Computed values

We ran HSEsol on tetragonal cadmium cobalt oxide CdCo4O5 (I-4m2, tetragonal) and found that its magnetization M is 1.20 μB per atom.
When monoclinic Ba2Bi2O2Se3 (C2/m, monoclinic) is calculated with PBE, the calculated minimum direct band gap is 1.356 eV.
We ran PBEsol on hexagonal cadmium sulphide (P63mc, hexagonal) and found that its calculated density is 4.829 g/cm^3, its mean NN distance is 2.527 angstrom, its unit-cell parameter a is 4.128 angstrom, its lattice constant c is 20.20 angstrom and its ⟨dNN⟩ (Cd site, 4-fold coordination) is 2.527 angstrom. In experiments on CdS (wurtzite, zincblende), the density is 4.82 g/cm³ (300 K).
When rhombohedral ordered Mg0.2Cd0.2Zn0.6Se (R3m, rhombohedral) is calculated with MACE-MPA-0+D3(BJ) (machine-learned potential), the ΔEf is -0.76 eV per atom.
When tetragonal lead titanium molybdenum oxide Pb2TiMoO6 (I4/m, tetragonal) is calculated with r2SCAN, the electronic DOS in a window of about ±0.2 eV centered on the Fermi energy is 0.399 states/eV per atom.
We ran r2SCAN on cubic perovskite CsCaBr3 (Pm-3m) (at 3 GPa) and found that its unit-cell parameter a is 5.517 angstrom, its calculated density is 4.080 g/cm^3, its mean NN distance is 2.987 angstrom, its shortest Br–neighbor distance in the first coordination shell is 2.759 angstrom, its d_max from Br to its first coordination shell is 2.759 angstrom and its volume change is -9.899 %. When CsCaBr3 (Pm-3m) is measured, the density is 3.72 g/cm³ (Eu2+-doped). When CsCaBr3 (Pm-3m) at ambient pressure is measured, a = 5.69 Å.
When tetragonal tin zinc sulfide SnZnS2 (P4/mmm, tetragonal) is calculated with RPBE, the ΔEf is -0.03 eV per atom.
We ran PW91 on NiAs-type chromium monotelluride (spins ferromagnetic) and found that its electronic DOS in a window of about ±0.4 eV centered on the Fermi energy is 0.647 states/eV per atom, its spin polarization near EF is 35.08 % and its maximum site-projected spin moment is 3.183 μB. In the lab, CrTe (NiAs type, P63/mmc) shows an ordered moment of 2.45 μB (for Cr).
When InGaAl2O6 (Cm) (-0.75% biaxial strain in the (010) plane) is calculated with LDA, the mean atomic volume is 10.4 A^3/atom.
We ran PBEsol on orthorhombic iron carbide (Pnma, orthorhombic) (-0.75% biaxial strain in the (100) plane) (remark: doubtful) and found that its electronic DOS in a window of about ±0.4 eV centered on the Fermi energy is 0.911 states/eV per atom and its mean in-plane stress σ∥ (positive = tensile) is -3.221 GPa.
When IrSb3 (Im-3) (+0.8% uniaxial strain along [111]) is calculated with PBE0@PBE (remark: doubtful: the smearing may have much effect on the result), the calculated minimum direct band gap is 1.077 eV.
We ran PBE on 4H-zinc sulphide and found that its unit-cell parameter a is 3.847 angstrom, its lattice constant c is 12.59 angstrom, its calculated density is 4.011 g/cm^3 and its mean NN distance is 2.357 angstrom. Experimentally, it has a = 3.82, c = 12.48 Å (4H). Experimentally, ZnS (phase not stated) has a density of 4.09 g/cm³ (Irtran 2).
When trigonal Ge2V2Te5 (P-3m1, trigonal) is calculated with rev-vdW-DF2, the electronic DOS in a window of about ±0.2 eV centered on the Fermi energy is 0.831 states/eV per atom, the spin polarization near EF is 95.30 % and the maximum site-projected spin moment is 2.041 μB.
We ran MACE-MPA-0 (machine-learned potential) on tetragonal intermetallic TaW2Mo2 (I4/mmm, tetragonal) and found that its ΔEf is -0.08 eV per atom.
When monoclinic ordered Mg0.25Cd0.25Zn0.5O (Cm, monoclinic) is calculated with MACE-MPA-0 (machine-learned potential), the ΔEf is -1.74 eV per atom.
We ran PBE+D3(BJ) on tetragonal cuprous aluminate (P4/mmm, tetragonal) and found that its mean atomic volume is 10.5 A^3/atom. In experiments on CuAlO2 (R-3m), the volume is 10.04 Å³/atom (diffraction).